{"formula": "TiWC", "sg": "I-4m2", "xc": "DFT-r2SCAN", "elastic modulus C33 [GPa]": 300.8, "elastic modulus C44 [GPa]": 99.85, "polarization-averaged intraband plasma energy [eV]": 3.123, "ab-plane unscreened plasma frequency [eV]": 3.159, "intraband plasma frequency ω_p (E ∥ c) [eV]": 3.048, "product of resistivity and electron mean free path, averaged over directions [10⁻¹⁶ Ω m²]": 16.83}
{"formula": "ScInN2", "sg": "P3m1", "case": "-1% biaxial strain in the (0001) plane", "xc": "PET-MAD-S 1.6 (machine-learned potential)", "average volume per atom [Å³ per atom]": 14.9}
{"formula": "B2 TaMo", "xc": "PW91", "heat of formation [eV/atom]": -0.18}
{"formula": "C", "sg": "Fd-3m", "case": "+1.6% biaxial strain in the (001) plane", "xc": "PET-OMAD-S (machine-learned potential)", "average volume per atom [Å³ per atom]": 5.8, "lab value": "unstrained C (Fd-3m): volume 5.67 Å³/atom (diffraction)"}
{"formula": "strontiofluorite (SrF2)", "case": "at 6 GPa", "xc": "DFT-PBE", "min. optical phonon freq. at Γ (imag. as negative) [cm⁻¹]": 248.0}
{"formula": "GaBAs2", "sg": "P-4m2", "case": "-1.2% biaxial strain in the (001) plane", "xc": "DFT-r2SCAN", "computed bandgap energy [eV]": 0.58}
{"formula": "WMoC", "sg": "I-4m2", "xc": "DFT-PBEsol", "average volume per atom [Å³ per atom]": 12.1}
{"formula": "ScYAlN3", "sg": "P3m1", "xc": "DFT (LDA)", "min. optical phonon freq. at Γ (imag. as negative) [cm⁻¹]": 151.0}
{"formula": "cubic Na2S", "case": "at 2 GPa", "xc": "DFT-PBEsol", "cell length a [angstrom]": 6.366, "volumetric mass density [g/cm3]": 2.009, "average nearest-neighbor distance [angstrom]": 2.757, "min. S–1NN distance [angstrom]": 2.757, "largest S–ligand distance in the first coordination shell [angstrom]": 2.757, "relative volume variation [%]": -5.709, "lab value": "Na2S (Fm-3m) at ambient pressure: density 1.856 g/cm³ (293 K); Na2S (anti-fluorite, Fm-3m) at ambient pressure: a = 6.52 Å"}
{"formula": "ZrNbN2", "sg": "P-6m2", "xc": "DFT-PBEsol", "volumetric mass density [g/cm3]": 7.970, "average nearest-neighbor distance [angstrom]": 2.215, "cell length a [angstrom]": 3.042, "c [angstrom]": 5.516, "average of the 6 shortest interatomic distances from the Zr site [angstrom]": 2.269}
{"formula": "antifluorite Na2Te", "xc": "DFT-PBEsol", "min. optical phonon freq. at Γ (imag. as negative) [cm⁻¹]": 137.5, "ε_∞ (isotropic average)": 4.374, "lattice thermal conductivity at 300 K, averaged over x, y and z [W m-1 K-1]": 3.450, "lattice thermal conductivity (κ_xx + κ_yy + κ_zz)/3 at 300 K with one isotope per element [W m-1 K-1]": 3.482, "directionally averaged long-wavelength refractive index": 2.091, "birefringence n_∥ − n_⊥ relative to the optic axis": 0.000}
{"formula": "half-Heusler LiZnAs", "sg": "F-43m", "xc": "PET-OMat-S (machine-learned potential)", "average volume per atom [Å³ per atom]": 17.7}